compound	symmetry	system	functional	remark	result	lab value
CSi$_{4}$	C2/m, no. 12	-	MEAM (force field)	-	volume 15.9 Å³ per atom	-
GeSi5N8	Pm	neutral N vacancy (site 5 of 8), 28-atom cell	DFT-PBE	-	mean outward shift of the defect site's first shell of neighbours -0.041 Å; largest shift of a host atom 0.044 Å	-
6H-SiC	-	nitrogen dopant on a carbon site (site 3 of 3), 16.7% N doping	WC	-	theoretical widest gap near the Fermi level 0.865 eV; theoretical gap between filled and empty levels 0.000 eV	undoped SiC (6H, P63mc): band gap 2.86 eV (298 K, indirect)
ordered Sc$_{0.6}$In$_{0.2}$Al$_{0.2}$N	Imm2, no. 44	(010) facet, 9.0 Å thick film	DFT-r2SCAN	-	ionization potential 4.09 eV	-
cubic TiC	-	(110) facet, 19.9 Å thick film	DFT-PBEsol	doubtful: it includes the strain energy of another functional's geometry	surface energy 3.91 J/m²	TiC (Fm-3m): mean surface energy 1.19 J/m² (polycrystal)
MgNiO2	R-3m	-	PET-OMat-S (machine-learned potential)	-	volume 9.5 Å³ per atom	-
Mg3O2Se	P-3m1	P substituting for O, 1 in 8	SevenNet-0 (machine-learned potential)	-	substitution energy 5.16 eV	-
Si$_{2}$CO$_{2}$	-	gallium dopant on a silicon site in a sheet, site fraction 1/8	DFT-PBE	doubtful	work function 6.87 eV	-
Ge$_{2}$BiSbTe$_{5}$	Cm, no. 8	(010) facet, 12.3 Å thick film	DFT-PBE	-	mean distance to the nearest neighbour 2.823 Å; distance between the film's outermost nuclei 9.926 Å; shortest distance between two atoms 2.765 Å	-
ordered TaAs$_{1.5}$P$_{0.5}$	Cm, no. 8	(010) facet, 10.0 Å thick film	HSEsol	-	work function 4.71 eV	-
Pd$_{4}$Se	P$\bar{4}$2$_{1}$c, no. 114	-	DFT-PBEsol	-	lattice constant a 5.224 Å; lattice constant c 5.639 Å; density 10.89 g/cm³; mean distance to the nearest neighbour 2.455 Å; shortest distance between two atoms 2.455 Å	a = 5.232, c = 5.647 Å (tetragonal), density 10.74 g/cm³ (pycnometry)
2H-WTe2	P63/mmc	sheet, 3 layers	r²SCAN+rVV10	doubtful	mean electron mass 0.30 electron masses	-
ordered In$_{0.5}$Al$_{0.5}$Se$_{0.5}$Te$_{0.5}$	-	2D sheet	WC	doubtful	ionization potential 4.98 eV	-
TiSe$_{2}$	-	scandium dopant on a titanium site in a sheet, 25% Sc doping	DFT-PBEsol	doubtful	work function 5.83 eV	-
w-BN	-	(10$\bar{1}$0) facet, 4.4 Å thick film	PBE0@PBE	-	electron affinity 0.71 eV	BN (cubic, F-43m): electron affinity -0.3 eV
ordered Sn$_{0.5}$Ge$_{0.25}$Si$_{0.25}$	R3m, no. 160	(11$\bar{2}$0) facet, H-terminated 6.3 Å slab	DFT (LDA)	-	electron affinity 3.82 eV	-
TiZr$_{2}$GeO$_{8}$	Cm, no. 8	nitrogen dopant on an oxygen site (site 6 of 8), 4.17% N doping	DFT-PBEsol	-	net spin moment of the cell 0.999 μB; largest spin moment on one atom 0.480 μB	-
AuSrAs	Cmcm, no. 63	silicon dopant on an arsenic site, +3% biaxial strain in the (10$\bar{1}$0) plane (indexed on the ordered cell), 1 in 8	r²SCAN+D3(BJ)	doubtful: it includes the strain energy of another functional's geometry	substitution energy 0.83 eV	-
ordered Sc$_{0.875}$Al$_{0.125}$N	Cmmm, no. 65	manganese dopant on a scandium site (site 3 of 3), site fraction 1/14	PET-OMat-S (machine-learned potential)	-	substitution energy 3.90 eV	-
wurtzite CdSe	P63mc	(10-10) surface, 3.8 Å film	HSE06@PBE	-	theoretical band gap 2.47 eV	bulk CdSe (P63mc): band gap 1.74 eV (300 K)
wurtzite AlN	P63mc	neutral N-on-Al antisite, 36-atom cell	HSE06@PBE	-	theoretical gap between filled and empty levels 2.069 eV	-
W$_{3}$TaSe$_{4}$Te$_{4}$	P3m1, no. 156	antimony dopant on a tellurium site (site 2 of 4), site fraction 1/12	r²SCAN+rVV10	-	lattice constant a 3.457 Å; lattice constant c 27.13 Å; mean distance from the doped site to its 3 nearest neighbours 2.755 Å; change in volume per atom -0.394 %	-
LaOI	P4/nmm, no. 129	-	DFT (LDA)	-	theoretical band gap 3.04 eV	band gap 4.82 eV (powder, diffuse reflectance)
rhombohedral perovskite AlBiO$_{3}$	-	-	SCAN	-	theoretical widest gap near the Fermi level 3.202 eV; theoretical gap between filled and empty levels 3.202 eV	-
CrF3	R-3c	-	r²SCAN0	-	theoretical widest gap near the Fermi level 6.378 eV; theoretical gap between filled and empty levels 6.378 eV; largest spin moment on one atom 2.455 μB	ordered moment 3 μB (for Cr, 4.2 K)
AgCu	P3m1	-	DFT-PBEsol	-	bulk modulus 135 GPa	-
Fe6AlAsN2	I-42m	-	DFT-PBEsol	-	density of states within about 0.2 eV of the Fermi level 0.638 states/eV per atom; spin polarisation near the Fermi level 11.72 %; largest spin moment on one atom 1.731 μB	-
ordered AlP$_{0.5}$As$_{0.5}$	Cm, no. 8	(010) facet, 11.9 Å thick film	PBE0@PBE	-	ionization potential 6.31 eV	-
ZrSn2S6	C2/m	sheet, 1 layer	HSE06@PBE	-	ionization potential 7.23 eV	-
Ti4Ni4SiGe3	P-43m	-	DFT-PBE	doubtful: it includes the strain energy of another functional's geometry	energy of mixing from TiNiSi and TiNiGe in the F-43m structure 0.226 meV/atom	-
NiPd	-	(110) film, about 8 Å thick ({100} on the underlying cubic axes)	DFT-PBEsol	-	net moment 0.56 μB per atom	-
ordered Hf$_{0.5}$Zr$_{0.5}$O$_{2}$	I$\bar{4}$m2, no. 119	-	PBEsol+U	-	volume 14.1 Å³ per atom	-